Crystal  Symmetry  System  lab value  Theory  Volume [Å^3/atom]
double perovskite Ba2ScNbO6  Fm-3m  -  -  SevenNet-l3i5 (machine-learned potential)  14.5
cubic NaCaSb  F-43m  -  -  PBEsol  32.5
cubic Nb3In  Pm-3n  (110)-plane biaxial strain: -0.5%  unstrained Nb3In (Pm-3n): volume 18.64 Å³/atom (diffraction)  LDA  17.9
tetragonal CaPdRhP2  I-4m2  -  -  r²SCAN+SOC  16.0